First-principles data

| crystal | symmetry | system | theory | remark | result | observed |
|---|---|---|---|---|---|---|
| C16 Mo1 Nb7 Zr8 | P-1 | - | r²SCAN | - | E_form -0.80 eV per atom | - |
| Li5ScO4 | P2/m | - | r²SCAN | - | shear modulus μ 76 GPa; Young's modulus E 185 GPa | - |
| Ag2CdSiSe3S | Cm | - | G0W0 with the Wannier-Mott model (from r2SCAN) | with the binding by the Wannier-Mott model | G0W0-BSE energy of the first direct exciton 1.74 eV | - |
| Co5 Fe1 Ga4(110) surface | P4/mmm | - | r²SCAN | - | r²SCAN adsorption energy of H₂O -0.47 eV; r²SCAN adsorption energy of NH₃ -0.79 eV; r²SCAN relative adsorption energy ΔΔE_ads(H₂O − NH₃) 0.321 eV | - |
| Bi2 Mg4 O9 | P-3c1 | - | DD-RSH-CAM with spin-orbit coupling | - | computed energy gap 4.02 eV | - |
| marcasite FeS₂ | Pnnm | - | r²SCAN | - | shear modulus μ 136 GPa; Young's modulus E 316 GPa | FeS2 (pyrite, Pa-3): shear modulus 125.8 GPa, Young's modulus 299.9 GPa |
| alpha′-Ga₂S₃ | Cc | - | r²SCAN | - | computed energy gap 2.33 eV | band gap 3.05 eV (monoclinic, single crystal, 300 K, thermoreflectance) |
| Cu1 Ni3 O6 | Cmmm | - | r²SCAN | - | mass density 6.13 g/cc; energy relative to competing phases 37 meV per atom; energy of cohesion 4.42 eV per atom; electronic DOS g(E_F) 0.16 per eV per atom | - |
| Sc3 Sn7 | Cmmm | - | r²SCAN | - | V/N 23.7 Å³ per atom | - |
| chalcopyrite ZnGeSb₂(110) surface | - | - | r²SCAN | - | adsorption energy of the undissociated H₂O molecule with the r²SCAN meta-GGA -0.63 eV | - |
| Ti6CN3 | P21/m | - | r²SCAN | - | E_form -1.39 eV per atom | - |
| In1 Ni2 O4 | Fd-3m | - | r²SCAN | - | total magnetic moment per atom 0.43 μB/atom | - |
| MgSnF4 | C2 | - | r2SCAN+rVV10 | - | V/N 13.7 Å³ per atom | - |
| O3 Sc2 | R-3c | Ag interstitial (Agᵢ) | r2SCAN, against HSE06's band edges | - | donor level below the CBM 0.96 eV; energy separation between the deepest defect level and the nearest band edge 1.75 eV; acceptor level position above E_v 5.07 eV | - |
| Ba4P3 | Pbam | - | r2SCAN+rVV10 | - | shear modulus μ 18 GPa; Young's modulus E 45 GPa | - |
| In2SbAs | P-4m2 | - | r2SCAN+rVV10 | - | mass density 5.65 g/cc; energy relative to competing phases 23 meV per atom; energy of cohesion 3.05 eV per atom; electronic DOS g(E_F) 0.00 per eV per atom | - |